Computed values

Zr3TiN2 (Amm2) | TPSS | density of states N(E) averaged over approximately E<sub>F</sub> ± 0.2 eV 0.511 states/eV per atom
Mg-Ir-Ni-In compound Mg<sub>4</sub>IrNiIn<sub>2</sub> (P-6m2) | HSE12s | cell volume per atom 18.8 Å³ per atom
Ti<sub>2</sub>CSi MAX phase | r2SCAN | lowest zone-centre optic mode frequency (negative when imaginary) 121.2 cm^-1
Pd-Ga compound PdGa<sub>2</sub> (Fm-3m) | r²SCAN-L | cell volume per atom 17.7 Å³ per atom
stannite-type Cu<sub>2</sub>CdSnTe<sub>4</sub>, ε_[001] = -1.6%, uniaxial | PBEsol | cell volume per atom 29.3 Å³ per atom
TaNb<sub>3</sub>C<sub>2</sub>P<sub>2</sub> (P3m1) | r2SCAN | density of states N(E) averaged over approximately E<sub>F</sub> ± 0.2 eV 0.325 states/eV per atom
K<sub>2</sub>MnCl<sub>4</sub>Br<sub>2</sub> (I4/mmm), (001) in-plane biaxial strain of -1.2% | r2SCAN | cell volume per atom 26.7 Å³ per atom
VCrO2 (R-3m) | AM05 (remark: not the ground state) | theoretical E<sub>gap</sub> 0.00 eV
TiPt<sub>2</sub>S<sub>3</sub>Se<sub>3</sub> (P3m1), cell parameters taken from HfPt<sub>2</sub>S<sub>3</sub>Se<sub>3</sub> | rVV10 (remark: without LO-TO splitting) | highest-frequency Γ mode without LO–TO splitting 305 cm^-1
Cs<sub>4</sub>Ag<sub>2</sub>TaNbSe<sub>8</sub> (F222) | PBEsol | directional harmonic mean hole mass ⟨1/m<sub>h</sub>*⟩⁻¹ 1.337 m_e | isotropic shear modulus μ (Hill approximation) 7.40 GPa | Young's modulus (Voigt–Reuss–Hill average) 19.17 GPa | highest Gamma-point phonon wavenumber of the calculated cell 314.0 cm^-1 | enthalpy of mixing ΔH<sub>mix</sub> from the Fddd end members Cs<sub>2</sub>AgNbSe<sub>4</sub> and Cs<sub>2</sub>AgTaSe<sub>4</sub> 0.025 meV/atom | Voigt-Reuss-Hill Poisson ratio ν<sub>VRH</sub> 0.296
Hf-Ti-Mn-Ni compound HfTiMnNi (P4mm) | MACE-MPA-0 (machine-learned potential) | bulk elastic modulus 147 GPa
gallium aluminum antimonide Ga<sub>2</sub>AlSb<sub>3</sub> (Cm) | SOGGA | cell volume per atom 28.5 Å³ per atom
La-Pt-Pd compound La<sub>2</sub>PtPd (Fm-3m) | PET-OMAD-S (machine-learned potential) | bulk elastic modulus 82 GPa
Cu-Sn compound CuSn (P2/m) | PBEsol | cell volume per atom 18.8 Å³ per atom [experiment: CuSn (P63/mmc): volume = 19.33 Å³/atom (diffraction)]
Si<sub>3</sub>C (P3m1), under 10 GPa pressure | r2SCAN | ΔV/V<sub>0</sub> -7.232 %
Ta-Li compound Ta<sub>3</sub>Li<sub>2</sub> (I4/mmm), cell parameters taken from Ta<sub>3</sub>Cu<sub>2</sub> | HSE06 | theoretical E<sub>gap</sub> 0.00 eV